1. Sr₂ZrSnO₆ (I4/m): PBEsol theoretical minimum vertical band gap 4.090 eV
2. Ta2Cr3CN4 (Amm2): PBE N(E) within ~0.2 eV of E_F 0.390 states/eV per atom, near-E_F spin polarization 6.50 %, highest spin magnetic moment among all atomic sites 0.570 μB
3. NaGdTi₂O₆ (I4̄2m): SevenNet-0 (machine-learned potential) volume 11.4 Å^3/atom
4. Hf₄N₃ (I4/mmm): r2SCAN N(E) within ~0.2 eV of E_F 0.419 states/eV per atom
5. ZrTiSiGe (Pmm2): PBEsol N(E) within ~0.2 eV of E_F 0.413 states/eV per atom
6. Cu₂InGaO₄ (P3̄m1): AM05 C33 405.7 GPa, C44 23.22 GPa, polycrystalline Poisson's ratio ν (Hill average) 0.360, longitudinal sound velocity v_l (polycrystalline) 5.626 km/s, polycrystalline shear wave velocity 2.630 km/s, Debye temperature (elastic) 381.4 K
7. double perovskite Ca₂TiSiO₆, +1.5% equibiaxial strain in (001): PET-OMat-S (machine-learned potential) volume 10.7 Å^3/atom [measured: unstrained Ca2TiSiO6 (Fm-3m): volume 10.17 Å³/atom (diffraction)]
8. SnSiGe₂O₈ (P2/m), [001]–[010] shear strain: +1.12%: PBE theoretical minimum vertical band gap 1.440 eV